Simulation summary

Compound; Symmetry; Case; Functional; Result; observed
BaAg₂Sn₃; P6/mmm; -; DFT-PBEsol; "lattice parameter along the a axis 6.350 Å; length of lattice vector c 4.489 Å; density ρ 7.512 g/cc; average nearest-neighbor distance 3.026 Å"; -
antiperovskite Sc₃AlC; Pm3̄m; -; DFT-r2SCAN; "lattice parameter along the a axis 4.510 Å; density ρ 3.148 g/cc; average nearest-neighbor distance 2.442 Å; average bond length from Al to its 12 closest atoms 3.189 Å"; a = 4.48 Å (perovskite)
1T-ZrTe2; P-3m1; +3% uniaxial strain along [11-20]; r²SCAN+D3(BJ); "lattice parameter along the a axis 3.998 Å; length of lattice vector c 6.662 Å; density ρ 6.131 g/cc; average nearest-neighbor distance 2.896 Å; minimum first-shell coordination distance d_min of Te 2.896 Å; distance from tellurium to the furthest atom in its first coordination sphere 2.918 Å"; "unstrained ZrTe2 (CdI2 type, P-3m1): a = 3.95 Å; unstrained ZrTe2 (P-3m1): density = 6.38 g/cm³"
AlBNP; Pmc2₁; +3% (001) biaxial strain; DFT-r2SCAN; "lattice parameter along the a axis 3.320 Å; unit-cell edge length b 5.885 Å; length of lattice vector c 4.929 Å; density ρ 2.855 g/cc; average nearest-neighbor distance 1.797 Å; minimum first-shell coordination distance d_min of P 2.080 Å"; -
LaZn₂; P6/mmm; -; DFT-r2SCAN; "lattice parameter along the a axis 4.615 Å; length of lattice vector c 3.693 Å; density ρ 6.574 g/cc; average nearest-neighbor distance 2.857 Å; average bond length from Zn to its 3 closest atoms 2.665 Å"; -
Al₄GaN₅; Immm; -3.6% (001) biaxial strain; DFT-r2SCAN; "lattice parameter along the a axis 2.778 Å; unit-cell edge length b 3.929 Å; length of lattice vector c 14.61 Å; density ρ 5.157 g/cc; average nearest-neighbor distance 1.965 Å; minimum first-shell coordination distance d_min of Ga 1.965 Å"; -
LaZn2Al2; I4/mmm; -; DFT-r2SCAN; "lattice parameter along the a axis 4.249 Å; length of lattice vector c 10.94 Å; density ρ 5.440 g/cc; average nearest-neighbor distance 2.683 Å"; a = 4.292, c = 11.015 Å (diffraction)
Ba2IrCu; R3m; -; DFT-r2SCAN; "lattice parameter along the a axis 4.389 Å; length of lattice vector c 25.45 Å; density ρ 6.224 g/cc; average nearest-neighbor distance 2.887 Å; minimum first-shell coordination distance d_min of Cu 2.534 Å; distance from copper to the furthest atom in its first coordination sphere 2.534 Å"; -
Zr2O; P-31m; -; DFT-r2SCAN; "lattice parameter along the a axis 5.629 Å; length of lattice vector c 5.210 Å; density ρ 6.914 g/cc; average nearest-neighbor distance 2.278 Å"; -
SiGe₇; P4̄m2; -; DFT-HSE06; "lattice parameter along the a axis 4.000 Å; length of lattice vector c 11.28 Å; density ρ 4.939 g/cc; average nearest-neighbor distance 2.441 Å; minimum first-shell coordination distance d_min of Ge 2.420 Å; distance from germanium to the furthest atom in its first coordination sphere 2.458 Å"; -
AgBiF₄; I4₁/amd; -; DFT-HSE06; "lattice parameter along the a axis 5.767 Å; length of lattice vector c 11.18 Å; density ρ 7.020 g/cc; average nearest-neighbor distance 2.413 Å; minimum first-shell coordination distance d_min of F 2.382 Å; distance from fluorine to the furthest atom in its first coordination sphere 2.884 Å"; -
In₂AlN₂P; P3m1; -; DFT-r2SCAN; "lattice parameter along the a axis 3.613 Å; length of lattice vector c 17.88 Å; density ρ 5.188 g/cc; average nearest-neighbor distance 2.101 Å"; -
BaCaMg; Imma; -; DFT-r2SCAN; "lattice parameter along the a axis 7.136 Å; unit-cell edge length b 7.493 Å; length of lattice vector c 9.642 Å; density ρ 2.599 g/cc; average nearest-neighbor distance 3.670 Å"; -
Ga₅AlP₄Sb₂; Pmm2; -1.5% (001) biaxial strain; DFT-HSE06; "lattice parameter along the a axis 3.958 Å; unit-cell edge length b 11.89 Å; length of lattice vector c 5.762 Å; density ρ 4.550 g/cc; average nearest-neighbor distance 2.409 Å; minimum first-shell coordination distance d_min of Ga 2.357 Å"; -
RuRhZnSn; F4̄3m; -; DFT-r2SCAN; "lattice parameter along the a axis 6.196 Å; density ρ 10.84 g/cc; average nearest-neighbor distance 2.683 Å"; -
MgGa2SeS2Te; P1; -; DFT-r2SCAN; "lattice parameter along the a axis 5.672 Å; unit-cell edge length b 5.919 Å; length of lattice vector c 6.596 Å; density ρ 4.024 g/cc; average nearest-neighbor distance 2.384 Å"; -
aluminum monophosphide (AlP); P4₂/mnm; +3% uniaxial strain parallel to [001]; DFT-r2SCAN; "lattice parameter along the a axis 6.571 Å; length of lattice vector c 4.010 Å; density ρ 2.223 g/cc; average nearest-neighbor distance 2.376 Å; minimum first-shell coordination distance d_min of P 2.376 Å; distance from phosphorus to the furthest atom in its first coordination sphere 2.387 Å"; unstrained AlP (cubic, F-43m): density = 2.4 g/cm³ (300 K)
CaF2-type platinum dialuminide; -; -; DFT-r2SCAN; "lattice parameter along the a axis 5.905 Å; density ρ 8.036 g/cc; average nearest-neighbor distance 2.557 Å; minimum first-shell coordination distance d_min of Al 2.557 Å; distance from aluminum to the furthest atom in its first coordination sphere 2.557 Å"; a = 5.921 Å (CaF2 type), density = 7.963 g/cm³ (X-ray)
SnSi₇; R3; +3% (0001) biaxial strain; DFT-r2SCAN; "lattice parameter along the a axis 9.989 Å; length of lattice vector c 5.699 Å; density ρ 3.190 g/cc; average nearest-neighbor distance 2.399 Å; minimum first-shell coordination distance d_min of Si 2.339 Å; distance from silicon to the furthest atom in its first coordination sphere 2.658 Å"; -
Sc₃Rh₂Ag; P4/mmm; -; DFT-r2SCAN; "lattice parameter along the a axis 3.194 Å; length of lattice vector c 10.41 Å; density ρ 7.012 g/cc; average nearest-neighbor distance 2.807 Å"; -
rocksaline MgMoN₂; -; -; DFT-r2SCAN; "lattice parameter along the a axis 2.909 Å; length of lattice vector c 10.53 Å; density ρ 6.382 g/cc; average nearest-neighbor distance 2.126 Å; minimum first-shell coordination distance d_min of N 2.118 Å; distance from nitrogen to the furthest atom in its first coordination sphere 2.150 Å"; a = 2.911, c = 10.55 Å (powder XRD)
Hf₂N₂S; P3̄m1; +0.75% uniaxial strain parallel to [0001]; DFT-r2SCAN; "lattice parameter along the a axis 3.563 Å; length of lattice vector c 6.448 Å; density ρ 9.767 g/cc; average nearest-neighbor distance 2.246 Å; minimum first-shell coordination distance d_min of S 2.811 Å; distance from sulfur to the furthest atom in its first coordination sphere 3.133 Å"; -
NaBaSb; F4̄3m; -; DFT-r2SCAN; "lattice parameter along the a axis 7.922 Å; density ρ 3.769 g/cc; average nearest-neighbor distance 3.430 Å"; -
ditantalum silicide (Ta₂Si); I4/mcm; +1.2% (110) biaxial strain; DFT-r2SCAN; "lattice parameter along the a axis 6.183 Å; length of lattice vector c 5.104 Å; density ρ 13.28 g/cc; average nearest-neighbor distance 2.612 Å; minimum first-shell coordination distance d_min of Ta 2.627 Å; distance from tantalum to the furthest atom in its first coordination sphere 3.302 Å"; "unstrained Ta2Si (I4/mcm): density = 13.54 g/cm³ (X-ray); unstrained Ta2Si (tetragonal, I4/mcm): a = 6.157 Å"
BeZn₄S₃Te₂; R3m; -; DFT-r2SCAN; "lattice parameter along the a axis 3.959 Å; length of lattice vector c 48.68 Å; density ρ 4.688 g/cc; average nearest-neighbor distance 2.384 Å"; -
LuSbI6; C2; -; HSE06+D3; "lattice parameter along the a axis 7.522 Å; unit-cell edge length b 13.03 Å; length of lattice vector c 7.581 Å; density ρ 5.000 g/cc; average nearest-neighbor distance 2.987 Å; conventional unit cell angle β 108.9 degrees"; -
AuAl; P4/nmm; -; DFT-r2SCAN; "lattice parameter along the a axis 3.565 Å; length of lattice vector c 5.265 Å; density ρ 11.11 g/cc; average nearest-neighbor distance 2.571 Å; average bond length from Au to its 6 closest atoms 2.661 Å"; AuAl (distorted MnP (B31) type, P21/m): density = 11 g/cm³ (X-ray density, Guinier X-ray diffraction)
GaAlP2; P21/m; -; DFT-r2SCAN; "lattice parameter along the a axis 6.670 Å; unit-cell edge length b 3.853 Å; length of lattice vector c 6.822 Å; density ρ 3.178 g/cc; average nearest-neighbor distance 2.300 Å; conventional unit cell angle β 109.0 degrees"; -
pyrite-type tin(IV) oxide; Pa3̄; -; DFT-HSE06; "lattice parameter along the a axis 5.087 Å; density ρ 7.606 g/cc; average nearest-neighbor distance 2.077 Å; minimum first-shell coordination distance d_min of Sn 2.077 Å; distance from tin to the furthest atom in its first coordination sphere 2.077 Å"; SnO2 (P42/mnm): density = 6.95 g/cm³ (298 K)
Sr4NiPtCu2P4; Imm2; -1% biaxial strain in the (001) plane; DFT-r2SCAN; "lattice parameter along the a axis 3.994 Å; unit-cell edge length b 17.51 Å; length of lattice vector c 7.035 Å; density ρ 5.774 g/cc; average nearest-neighbor distance 2.583 Å; minimum first-shell coordination distance d_min of P 2.218 Å"; -
PdNi₈; I4/mmm; -; DFT-r2SCAN; "lattice parameter along the a axis 7.517 Å; length of lattice vector c 3.528 Å; density ρ 9.595 g/cc; average nearest-neighbor distance 2.437 Å"; -
BaCo₂F₆; P3̄1m; -; DFT-HSE06; "lattice parameter along the a axis 5.448 Å; length of lattice vector c 5.543 Å; density ρ 4.302 g/cc; average nearest-neighbor distance 2.115 Å; minimum first-shell coordination distance d_min of Co 2.053 Å; distance from cobalt to the furthest atom in its first coordination sphere 2.053 Å"; -